Computed values

Ba₂IrO₄ (space group I4/mmm, tetragonal); OFR2; computed band gap 0.00 eV [observed: Ba2IrO4 (I4/mmm): band gap = 0.11 eV (film, 295 K, optical absorption edge)]
InAl₂B₂BiSb₄ (space group Imm2, orthorhombic); optPBE-vdW (remark: doubtful: it includes the strain energy of another functional's geometry); formation energy 0.23 eV per atom
LaMnOTe₂ (space group C2/m, monoclinic); PBEsol; length of lattice vector a 12.00 angstrom; unit-cell edge length b 4.053 angstrom; c-axis lattice parameter 8.992 angstrom; volumetric mass density 7.062 g/cm3; nearest-neighbor distance averaged over all atoms 2.447 angstrom; cell angle beta (conventional cell) 90.29 deg
SrEu₄Mg (space group P4/mmm, tetragonal), constrained to the SrCa₄Mg lattice; r2SCAN; G_VRH 9.04 GPa; Hill Young's modulus EH 22.79 GPa; second-order elastic constant C11 28.57 GPa; second-order elastic constant C12 4.09 GPa; second-order elastic constant C13 13.85 GPa; second-order elastic constant C33 22.90 GPa
ordered Mg₀.₅Cd₀.₅Pd₂Ga (space group P4/mmm, tetragonal); r2SCAN; DOS within ~0.2 eV of EF 0.369 states/eV per atom
Nb6AlGa (space group Pm-3), on the lattice of Nb6AlSn; r2SCAN; DOS within ~0.2 eV of EF 1.426 states/eV per atom
Rb₃SF (space group Pm-3m, cubic); GW (G₀W₀@r2SCAN); E_onset (α = 10 μm⁻¹) 4.927 eV; 589 nm reflectivity 7.402 %; refractive index at 589 nm 1.748; Im(ñ) at 589 nm 0.000; refractive index at 193 nm 2.240; Im(ñ) at 193 nm 1.139
SrCuSeF (space group P4/nmm), +0.75% biaxial strain in the (001) plane; PBEsol; volume per atom 17.8 A^3/atom [observed: unstrained SrCuSeF (P4/nmm): volume = 18.25 Å³/atom (diffraction)]
Ca₄HfPtO₈ (space group P2/m, monoclinic), ε_biax = -4.5% in the (010) plane; v2-sregTM; median of the optical transition energies 7.615 eV
Mg₄Be₃S₆Se (space group R3m, rhombohedral); PET-OMat-S (machine-learned potential) (remark: without LO-TO splitting); highest Γ-point phonon frequency 600 cm⁻¹
ErCoC (space group P42/mmc), +1.6% uniaxial strain along [100], other dimensions held; PBEsol; magnetization M 1.07 μB/atom
Ca2Co2N3 (space group C2/m), at 5 GPa; PBEsol; magnetization M 0.01 μB/atom
Co₅Ni₃Ru₂ (space group Amm2, orthorhombic); SevenNet-0 (machine-learned potential) (remark: without LO-TO splitting); highest Γ-point phonon frequency 271 cm⁻¹
LaAlRu₂O₆ (space group R3, rhombohedral), constrained to the LaScRu₂O₆ lattice; r2SCAN; magnetization M 0.20 μB/atom
MgBe3Ge4P8 (space group C2); HSE06; length of lattice vector a 7.474 angstrom; unit-cell edge length b 10.57 angstrom; c-axis lattice parameter 7.483 angstrom; volumetric mass density 3.312 g/cm3; nearest-neighbor distance averaged over all atoms 2.228 angstrom; cell angle beta (conventional cell) 90.07 deg
Sr₃Ag₂Zn₂Sb₄ (space group P-3m1, trigonal); LDA; DOS within ~0.4 eV of EF 0.112 states/eV per atom
ScTi₂FeO₆ (space group R3, rhombohedral); MS0 (remark: doubtful: it includes the strain energy of another functional's geometry); formation energy -2.94 eV per atom
Ca₃Sb₂P (space group P-62m, hexagonal); TM; volume per atom 29.0 A^3/atom
1T-MnTe₂; vdW-DF-cx; formation energy -0.15 eV per atom [observed: MnTe2 (Pa-3): formation enthalpy = -30 kcal/mol (298 K)]
KZnInCl₆ (space group P312, trigonal); HSE06; computed band gap 5.22 eV
Mn2Fe4CoNi5 (space group Pmm2), -1% uniaxial strain along [010]; PBEsol; length of lattice vector a 2.458 angstrom; unit-cell edge length b 3.481 angstrom; c-axis lattice parameter 14.78 angstrom; volumetric mass density 9.004 g/cm3; nearest-neighbor distance averaged over all atoms 2.437 angstrom; minimum first-shell distance around Co 2.404 angstrom
Ru21B6Sn2 (space group Fm-3m); r2SCAN; DOS within ~0.4 eV of EF 1.014 states/eV per atom
Fe₅Sn (space group P-3m1, trigonal), ε_biax = -4.5% in the (0001) plane; PET-OMat-S (machine-learned potential); strain-induced change in total energy 47.63 meV per atom; average in-plane normal stress (+ tensile, − compressive) -13.02 GPa
pyrite-type NiP₂; PBEsol (remark: doubtful: differences from other cells or methods may come from unequal k-meshes, smearings or other settings); G_VRH 103.5 GPa; Hill Young's modulus EH 257.0 GPa; second-order elastic constant C11 377.0 GPa; second-order elastic constant C12 59.91 GPa; second-order elastic constant C44 77.29 GPa
Ba₂SrLu₄O₉ (space group R32, rhombohedral), external pressure of 5 GPa; r2SCAN; length of lattice vector a 5.900 angstrom; c-axis lattice parameter 24.52 angstrom; volumetric mass density 8.130 g/cm3; nearest-neighbor distance averaged over all atoms 2.235 angstrom; minimum first-shell distance around Ba 2.697 angstrom; maximum first-shell bond length around barium 2.764 angstrom
BaMgSbH (space group P4/nmm, tetragonal); PBEsol; harmonic mean of the directional hole effective masses 0.353 mₑ; G_VRH 24.15 GPa; Hill Young's modulus EH 58.77 GPa; second-order elastic constant C11 86.01 GPa; second-order elastic constant C12 16.47 GPa
Au₂ZnSiS₄ (space group Pc, monoclinic); LDA; harmonic mean of the directional hole effective masses 0.810 mₑ
ordered Sn₀.₅Ge₀.₅Bi₂Te₄ (space group Cm, monoclinic), -1.5% [010] uniaxial strain; HSE06@PBE (remark: doubtful: the k-points may have missed a band edge, or a crossing of bands); computed band gap 0.25 eV
PtNiAl₂ (space group P4/mmm, tetragonal), P4/mmm configuration, 33% heteroatomic pairs; PET-OMat-S (machine-learned potential); relative energy vs. Fm-3m ordering 19.19 meV per atom
RuFeCoGa (space group P42/mmc); HSE06; magnetization M 1.24 μB/atom
In₂CuGeO₅ (space group P3m1, trigonal); PBEsol+DMFT; highest long-lived on-site d-electron moment in the paramagnetic (PM) phase 0.001 μ_B; maximum short-time (τ = 0) d-shell moment 0.189 μ_B; mass enhancement m*/m 1.000
ordered In₀.₈Ga₀.₂P₀.₂Sb₀.₈ (space group Imm2, orthorhombic); PBEsol; volumetric mass density 5.553 g/cm3; nearest-neighbor distance averaged over all atoms 2.700 angstrom; length of lattice vector a 4.456 angstrom; unit-cell edge length b 4.457 angstrom; c-axis lattice parameter 31.53 angstrom; mean distance between the phosphorus site and the 4 closest atoms 2.611 angstrom